Calculated properties

Ru2Al3 (space group I4/mmm), +1.5% uniaxial strain along [100]
functional: WC
remark: doubtful: the average over energy may be far from the value at the Fermi level itself, and can even change the other way
density of states within about 0.2 eV of the Fermi level: 0.258 states/eV per atom

La₂TiGeO₇ (space group #36)
functional: PBEsol
mean electron mass: 2.83 m_e

lutetium pyrosilicate (space group #227), at the lattice parameters of Sc₂Si₂O₇
functional: B3LYP
calculated smallest direct gap: 7.668 eV
expt.: unstrained Lu2Si2O7 (C2/m): optical gap 7.15 eV (10 K, exciton peak in synchrotron VUV luminescence excitation)

CeFe2In3 (space group P6/mmm)
functional: PET-OMat-S (machine-learned potential)
elastic constant C44: 44.39 GPa
highest zone-centre vibration of the computed cell: 262.7 cm⁻¹
Poisson's ratio (Hill average): 0.281
longitudinal speed of sound in a polycrystal: 3.942 km/s
transverse speed of sound in a polycrystal: 2.176 km/s
elastic Debye temperature: 260.2 K

Ru₂B₃ (space group #194), (112̄0) plane strained biaxially by +2%, remaining dimensions unchanged
functional: r²SCAN
mean distance to the nearest neighbour: 2.076 Å
shortest distance from Ru to its first shell of neighbours: 2.210 Å
longest distance from Ru to its first shell of neighbours: 2.233 Å

Gd3SbO3 (space group C2/m)
functional: PBEsol
remark: not the ground state
volume: 18.8 Å³/atom
expt.: volume 19.30 Å³/atom (293 K, diffraction)

TiIrSi (space group #62), at 5 gigapascals
functional: r²SCAN
density of states within about 0.4 eV of the Fermi level: 0.597 states/eV per atom

Os₄Pt₅ (space group #139)
functional: AM05
remark: doubtful: it includes the strain energy of another functional's geometry
energy of formation: 0.08 eV/atom

Ni9AlSn2 (space group P4/mmm)
functional: GAM
density of states within about 0.4 eV of the Fermi level: 1.041 states/eV per atom

Co4Pd3Pt2 (space group C2/m)
functional: LDA
net moment: 0.99 μB/atom

Ge₄Sb₂S₇ (space group #166), -2% strain applied along the [11̄00] axis
functional: r2SCAN+rVV10
remark: doubtful
mean electron mass: 0.22 m_e

Cu₂CdSiTe₄ (space group #40)
functional: r2SCAN0
calculated band gap: 2.04 eV

GaCoF₆ (space group #148)
functional: PBEsol+U
remark: doubtful: the average over energy may be far from the value at the Fermi level itself, and can even change the other way
density of states within about 0.2 eV of the Fermi level: 0.588 states/eV per atom

C₁₈H₁₀Cl₂N₂O₄ (space group #14), at 2 gigapascals
functional: BEEF-vdW
lowest optical phonon at the zone centre (negative if imaginary): 41.51 cm⁻¹

CaSn2Te3 (space group P-3m1), +2% biaxial strain in the (0001) plane, other dimensions held
functional: LDA
hole mass (harmonic mean over directions): 0.122 m_e
energy relative to the unstrained cell: 7.732 meV/atom
mean in-plane stress, positive in tension: 1.937 GPa

Rh3Ga (space group Fm-3m)
functional: LAK
density of states within about 0.2 eV of the Fermi level: 0.728 states/eV per atom
mean Fermi velocity: 2.428 10⁵ m/s
spin polarisation near the Fermi level: -63.06 %
largest spin moment on one atom: 1.185 μB

ordered InAs₀.₇₅Sb₀.₂₅ (space group #115)
functional: r²SCAN
energy of formation: -0.34 eV/atom

La₂Ag₃Al (space group #69)
functional: WC
density of states within about 0.4 eV of the Fermi level: 0.826 states/eV per atom

Mo₂IrO₆ (space group #164)
functional: r²SCAN
remark: not the ground state
bulk modulus: 296 GPa

HfVMo₂N₄ (space group #156), (0001) plane strained biaxially by +1%, remaining dimensions unchanged
functional: r²SCAN
energy relative to the unstrained cell: 4.046 meV/atom
mean in-plane stress, positive in tension: 6.505 GPa

Au₂In₂SnSb (space group #160)
functional: HSE06
energy of formation: -0.12 eV/atom

Ga₆S₂OSe₆ (space group #44)
functional: SevenNet-0 (machine-learned potential)
shear modulus (Hill average): 15.23 GPa
Young's modulus (Hill average): 37.96 GPa
Poisson's ratio (Hill average): 0.246
longitudinal speed of sound in a polycrystal: 3.209 km/s
transverse speed of sound in a polycrystal: 1.862 km/s
elastic Debye temperature: 211.8 K

Ag₂ZnAlTe₄ (space group #42)
functional: r²SCAN
calculated band gap: 0.00 eV

beta-tellurium trioxide
functional: HSE06
lattice constant a: 4.959 Å
lattice constant c: 13.01 Å
density: 6.317 g/cm³
mean distance to the nearest neighbour: 1.905 Å
shortest distance from Te to its first shell of neighbours: 1.905 Å
longest distance from Te to its first shell of neighbours: 1.905 Å
expt.: a = 4.901, c = 13.03 Å (powder X-ray diffraction), density 5.07 g/cm³

Ge4SSe2Te (space group R3m)
functional: r²SCAN
volume: 24.2 Å³/atom

AgCu3Al6 (space group P3m1)
functional: SevenNet-0 (machine-learned potential)
energy of formation: -0.14 eV/atom

In₂GaN₃ (space group #156)
functional: r²SCAN
hole mass (harmonic mean over directions): 0.170 m_e

magnesium metasilicate post-perovskite
functional: EV93
calculated smallest direct gap: 5.409 eV
expt.: MgSiO3 (enstatite, Pbca): band gap 8.8 eV (300 K, normal-incidence specular reflectance)

AgH₂OCl (space group #51), +2% biaxial strain parallel to (001)
functional: HSE06+BSE
binding energy of the lowest direct exciton: 0.573 eV

Fr₂CuF₅ (space group #123)
functional: PBEsol
spin polarisation near the Fermi level: 80.67 %
largest spin moment on one atom: 0.559 μB

TiRuRhTl (space group #216)
functional: PBEsol
elastic constant C44: 85.56 GPa
Poisson's ratio (Hill average): 0.339
longitudinal speed of sound in a polycrystal: 4.996 km/s
transverse speed of sound in a polycrystal: 2.465 km/s
elastic Debye temperature: 330.1 K

HfTi₂Zn₂Al₂ (space group #12), +1.5% biaxial strain parallel to (001)
functional: r²SCAN
energy relative to the unstrained cell: 4.893 meV/atom
mean in-plane stress, positive in tension: 3.218 GPa